Simulation summary

| formula | space group | system | theory | remark | result | observed |
|---|---|---|---|---|---|---|
| LiYF4 | I41/a | - | B3LYP | - | unit-cell parameter a 5.201 Å; c-axis lattice parameter 10.817 Å | a = 5.175, c = 10.74 Å (scheelite type) |
| CeRhAs | Pnma | - | MS2 | - | net spin moment 0.00 Bohr magnetons per atom | - |
| LiBaB9O15 | R-3c | - | HSE06 | - | enthalpy of formation -2.65 eV atom⁻¹ | - |
| Na3Sn2ClF6 | R-3c | - | PBEsol | - | unit-cell parameter a 5.725 Å; c-axis lattice parameter 43.013 Å | a = 5.741, c = 43.503 Å (296 K, X-ray diffraction) |
| Bi12TiO20 | I23 | - | HSE06+D3 | - | shear modulus of a randomly oriented polycrystal 37.8 GPa; effective isotropic Young modulus Y 95.7 GPa; polycrystalline Poisson's ratio ν 0.265; elastic stiffness c11 144 GPa; elastic stiffness c12 30.0 GPa; elastic stiffness c13 30.0 GPa | C11 112 GPa (295 K, piezoelectric resonance), C12 26 GPa (295 K, piezoelectric resonance) |
| TiBe12 | I4/mmm | - | r2SCAN | - | enthalpy of formation -0.15 eV atom⁻¹ | - |
| hexagonal DyCuGe | P6_3mc | - | r²SCAN0 | - | enthalpy of formation -0.83 eV atom⁻¹ | - |
| TeI4 | I41/amd | on the r2SCAN+rVV10 structure | G0W0 from HSE06 | - | calculated lowest direct bandgap 2.83 eV | - |
| hexagonal close-packed thulium | - | - | r2SCAN | 4f moments left out | net spin moment 0.59 Bohr magnetons per atom | saturation moment per atom 7.14 μB (low-temperature saturation magnetization) |
| cubic disodium tungstate | Fd-3m | - | PBE0 | - | ε∞ 2.63 | - |
| cubic zirconium dodecaboride | Fm-3m | - | r2SCAN | - | crystal cohesive energy 6.36 eV atom⁻¹ | - |
| tetragonal tungsten(VI) oxytetrachloride | I4 | - | SCAN | - | enthalpy of formation -1.37 eV atom⁻¹ | formation enthalpy -1.1593 eV/atom (single crystal, 298.15 K, solution calorimetry) |